With HSE, we obtain for trigonal SrCaAg2P2 (P-3m1, trigonal) a calculated band gap of 0.86 eV.
Calculations on Nb2Pd (P4/nmm) with r2SCAN+D3(BJ)-ATM+SOC yield a density of states within about 0.2 eV of the Fermi level of 0.781 states/eV per atom.
With HSE, we obtain for cubic MoNi3 (Pm-3n, cubic) (remark: doubtful: it includes the strain energy of another functional's geometry) an energy of formation of 0.09 eV/atom.
With mTASK, we obtain for trigonal Ga3AlP2As2 (P3m1, trigonal) (+2.4% uniaxial strain along [1-100], other dimensions held) a calculated band gap of 1.79 eV.
Calculations on orthorhombic MgHg3SeTe3 (Amm2, orthorhombic) with PET-OMat-S (machine-learned potential) yield an elastic Debye temperature of 143.7 K.
With HSE, we obtain for Ta5NbSi2 (P-4m2) (remark: doubtful: the cell and its end members may not have kept one structure) an energy of mixing from Nb3Si and Ta3Si in the Pm-3n structure of -5.379 meV/atom.
With OFR2, we obtain for Si2N2O (Cmc21) (+1.6% biaxial strain in the (100) plane) a volume of 12.2 Å³/atom. When unstrained Si2N2O (Cmc21) is measured, the volume is 11.82 Å³/atom (diffraction).
With r2SCAN+D3(BJ), we obtain for orthorhombic AsOF (Pna2_1, orthorhombic) a volume of 16.7 Å³/atom.
Calculations on CoSb2-type iridium pernitride (+1.2% uniaxial strain along [010]) with SevenNet-l3i5 (machine-learned potential) yield a volume of 9.4 Å³/atom.
Calculations on tetragonal GeC2Si5 (I-4, tetragonal) with r²SCAN yield a highest zone-centre vibration of the computed cell of 706.8 cm⁻¹ and an energy of mixing from Ge3Si5 and C3Si5 in the I-42m structure of 55.15 meV/atom.
With SCAN, we obtain for YTaB4 (P6/mmm) a volume of 10.3 Å³/atom.
With SCAN+rVV10, we obtain for AgCu5 (P4/mmm) an energy of formation of 0.06 eV/atom.